{"formula": "V₃O₅F", "sg": "Pmn2₁, orthorhombic", "xc": "r²SCAN+U+rVV10", "cell volume per atom [Å3/atom]": 10}
{"formula": "Cs₂TlCl₆ (cesium thallium chloride)", "sg": "Fm3̄m, cubic", "xc": "r²SCAN+rVV10", "mass per unit volume [g/cm^3]": 4.20, "energy relative to the most stable decomposition products [meV atom⁻¹]": 91, "cohesive energy E_c [eV per atom]": 2.80, "DOS at E_F [per eV per atom]": 0.70}
{"formula": "ordered Li₂PdSn₀.₅Si₀.₅", "sg": "P4̄m2, tetragonal", "xc": "DFT-r2SCAN", "shear modulus [GPa]": 37, "elastic modulus [GPa]": 95}
{"formula": "GdBi(PO₄)₂", "sg": "I4̄m2, tetragonal", "xc": "DFT-r2SCAN", "remark": "the magnetic order is undecided", "magnetic moment per atom [Bohr magnetons per atom]": 0.6}
{"formula": "CsYb₂I₄Cl", "sg": "I4/mcm, tetragonal", "xc": "r²SCAN+rVV10", "mass per unit volume [g/cm^3]": 5.91, "cohesive energy E_c [eV per atom]": 3.42}
{"formula": "Cs₆AuO₂Cl", "sg": "P6̄m2, hexagonal", "xc": "DFT-r2SCAN", "E_f [eV per atom]": -1.2}
{"formula": "Sc2Te3", "sg": "R-3m", "xc": "r²SCAN+rVV10", "E_f [eV per atom]": -1.4}
{"formula": "Fe₂P₂O₇", "sg": "P1̄, triclinic", "xc": "r²SCAN+U", "cell volume per atom [Å3/atom]": 11, "measured": "volume = 11.12 Å³/atom (diffraction)"}
{"formula": "Sr₃HfNb₂O₉ (strontium hafnium niobium oxide)", "sg": "P3̄m1, trigonal", "case": "spin polarization neglected", "xc": "DFT-r2SCAN", "calculated bandgap [eV]": 0.0}
{"formula": "TiAgZn intermetallic", "sg": "P6₃/mmc, hexagonal", "xc": "DFT-r2SCAN", "mass per unit volume [g/cm^3]": 7.78, "energy relative to the most stable decomposition products [meV atom⁻¹]": 121, "cohesive energy E_c [eV per atom]": 3.06, "DOS at E_F [per eV per atom]": 0.54}
{"formula": "SiNH", "sg": "Pca2₁, orthorhombic", "xc": "DFT-r2SCAN", "calculated bandgap [eV]": 5.6}
{"formula": "LaPtSn intermetallic", "sg": "F4̄3m, cubic", "xc": "the learned potential PET-MAD, at its own relaxed structure and not DFT's", "equilibrium volume predicted by a machine-learned interatomic potential [Å3/atom]": 26.69, "MLIP formation energy (MLIP-relaxed structures) [eV per atom]": -1.069, "formation energy with respect to competing phases, with relaxations and energies from the same ML interatomic potential [meV atom⁻¹]": 74, "measured": "LaPtSn (Pnma): volume = 23.63 Å³/atom (diffraction)"}
{"formula": "NaBiV₂O₆ (sodium bismuth vanadium oxide)", "sg": "I4mm, tetragonal", "xc": "DFT-r2SCAN", "B_0 [GPa]": 66}
{"formula": "Os₄Be₂Si₃ (osmium beryllium silicide)", "sg": "Amm2, orthorhombic", "xc": "DFT-r2SCAN", "E_f [eV per atom]": -0.4}
{"formula": "RbBiO₃ (rubidium bismuth oxide)", "sg": "Pmmm, orthorhombic", "xc": "r²SCAN+rVV10", "E_f [eV per atom]": -1.2}
{"formula": "NiS₂ (nickel sulfide)", "sg": "C2/m, monoclinic", "xc": "DFT-PBE", "cell volume per atom [Å3/atom]": 24, "measured": "NiS2 (Pa-3): volume = 15.33 Å³/atom (diffraction)"}
{"formula": "TaI₅ (tantalum iodide)", "sg": "P1̄, triclinic", "xc": "rev-vdW-DF2", "E_f [eV per atom]": -0.4, "measured": "TaI5 (phase not stated): formation enthalpy = -79.7 kcal/mol (298 K)"}
{"formula": "SrZrSe₃ (strontium zirconium selenide)", "sg": "R3̄, rhombohedral", "xc": "r²SCAN+rVV10", "E_f [eV per atom]": -1.8}
{"formula": "LaTeI", "sg": "P2₁/c, monoclinic", "xc": "r²SCAN+D4", "E_f [eV per atom]": -1.8}
{"formula": "Sb₂C₆PF₉", "sg": "Pm, monoclinic", "xc": "r²SCAN+rVV10", "cell volume per atom [Å3/atom]": 14}
{"formula": "Cu₂AlBS₄", "sg": "Pc, monoclinic", "xc": "DFT-r2SCAN", "magnetic moment per atom [Bohr magnetons per atom]": 0.0}
{"formula": "PbB2O3F2", "sg": "P31m", "xc": "DFT-r2SCAN", "mass per unit volume [g/cm^3]": 6.24, "energy relative to the most stable decomposition products [meV atom⁻¹]": -24, "cohesive energy E_c [eV per atom]": 5.78}
{"formula": "AgCu₂TaSe₄ (silver copper tantalum selenide)", "sg": "P4̄2m, tetragonal", "xc": "r²SCAN+rVV10", "exothermicity of the O₂ uptake reaction [eV per molecule]": 6.44, "O₂ mass uptake (step 1) [%]": 1.8}
{"formula": "AuTeBr₇", "sg": "P1̄, triclinic", "xc": "r²SCAN+rVV10", "cell volume per atom [Å3/atom]": 33}
{"formula": "SrIBr", "sg": "P21/c", "xc": "r²SCAN+rVV10", "magnetic moment per atom [Bohr magnetons per atom]": 0.0}
{"formula": "GdAu₂Si₂ (gadolinium gold silicide)", "sg": "I4/mmm, tetragonal", "xc": "DFT-r2SCAN", "shear modulus [GPa]": 53, "elastic modulus [GPa]": 138}
{"formula": "ordered LiBr₀.₅Cl₀.₅", "sg": "I4̄2d, tetragonal", "xc": "r²SCAN+rVV10", "magnetic moment per atom [Bohr magnetons per atom]": 0.0}
{"formula": "La₃Au₄Sn₄ intermetallic", "sg": "Immm, orthorhombic", "xc": "DFT-r2SCAN", "mass per unit volume [g/cm^3]": 10.12, "energy relative to the most stable decomposition products [meV atom⁻¹]": 11, "cohesive energy E_c [eV per atom]": 4.31, "DOS at E_F [per eV per atom]": 0.26}
{"formula": "LaCo₂ intermetallic", "sg": "I4₁/amd, tetragonal", "xc": "DFT-r2SCAN", "E_f [eV per atom]": 0.1}
{"formula": "Be(NH₂)Br", "sg": "P222₁, orthorhombic", "xc": "r²SCAN+rVV10", "mass per unit volume [g/cm^3]": 2.80, "energy relative to the most stable decomposition products [meV atom⁻¹]": 1, "cohesive energy E_c [eV per atom]": 3.85}
{"formula": "Li₅Cr₃O₈ (lithium chromium oxide)", "sg": "F222, orthorhombic", "xc": "DFT-r2SCAN", "mass per unit volume [g/cm^3]": 3.97, "energy relative to the most stable decomposition products [meV atom⁻¹]": 23, "cohesive energy E_c [eV per atom]": 4.86, "DOS at E_F [per eV per atom]": 0.24}
{"formula": "Ta₂Cr₃Fe intermetallic", "sg": "R3̄m, rhombohedral", "xc": "DFT-PBEsol", "calculated bandgap [eV]": 0.0}